tetragonal MgZnO2(110) surface (P4/mmm, No. 123), 10.7 Å slab by PBE0@PBE → E_vac − E_CBM 2.8 eV
tetragonal TaNbWC3 (I4mm, No. 107), neutral Ta-on-Nb antisite defect, 30-site supercell, all Δμ = 0 relative to the elemental phases by LDA → formation energy -0.1 eV
ZnGeCl6, neutral Ge-on-Zn antisite defect in a sheet, simulation box of 32 atoms by HSE03 → calculated occupied-unoccupied gap 2.402 eV
rhombohedral Ni3SnPbS2 (R-3m, No. 166) by PBE → density 7.609 g/cm3, mean nearest-neighbour distance 2.366 Å, a 5.527 Å, length of lattice vector c 14.01 Å, average distance from Pb to its 6 nearest neighbors 2.828 Å, average distance from Sn to its 6 nearest neighbors 2.764 Å
hexagonal SiGe(10-10) surface (P63mc, No. 186), d_slab = 13.6 Å, hydrogen termination by PBEsol → IP 4.3 eV
orthorhombic Ga6SbBi5 (Pmm2, No. 25), neutral Ga-site vacancy (site 4 of 4), simulation box of 24 atoms by LDA → D(E) averaged from about 0.4 eV below to about 0.4 eV above EF 0.357 states/eV per atom
M'-yttrium tantalate by HSE06@PBE → calculated Eg (direct) 6.313 eV; vs observed: YTaO4 (C2/c): band gap = 5.0 eV (transmittance)
ZnGeAs2 (R3m), (11-20) surface, 8.0 Å film by r2SCAN (remark: doubtful: it includes the strain energy of another functional's geometry) → γ_surf 0.6 J/m2
rhombohedral MgZnSn2O6 (R3, No. 146), neutral O-site vacancy (site 1 of 2), 40-site supercell, all Δμ = 0 relative to the elemental phases by LDA (remark: doubtful: it includes the strain energy of another functional's geometry) → formation energy 4.2 eV
vacancy-ordered double perovskite cesium hexabromoplatinate(110) surface, 11.3 Å slab by r2SCAN → E_vac − E_CBM 5.0 eV
Mg2CdZnO4 (P4mm), (110) surface, 8.9 Å film by HSE06@PBE → calculated band-gap energy 2.5 eV
orthorhombic CsCu2Br3 (Cmcm, No. 63) by PBE → calculated maximum gap around the Fermi energy 1.698 eV, calculated occupied-unoccupied gap 1.698 eV; vs observed: optical gap = 3.89 eV (powder, photoluminescence excitation peak at room temperature)
ZrSn3Si4S2O14 (Pm) by LDA → formation energy per atom -2.3 eV per atom
trigonal PTaC2 (P3m1, No. 156), 2D slab, 2 monolayers by r2SCAN → D(E) averaged from about 0.2 eV below to about 0.2 eV above EF 0.243 states/eV per atom
monoclinic Sn2Si2Ge3C (Cm, No. 8) by PBE → V/N 22 Å³ per atom
silver, (0001) surface slab, around 7 Å in thickness by LDA (remark: doubtful) → D(E) averaged from about 0.2 eV below to about 0.2 eV above EF 0.308 states/eV per atom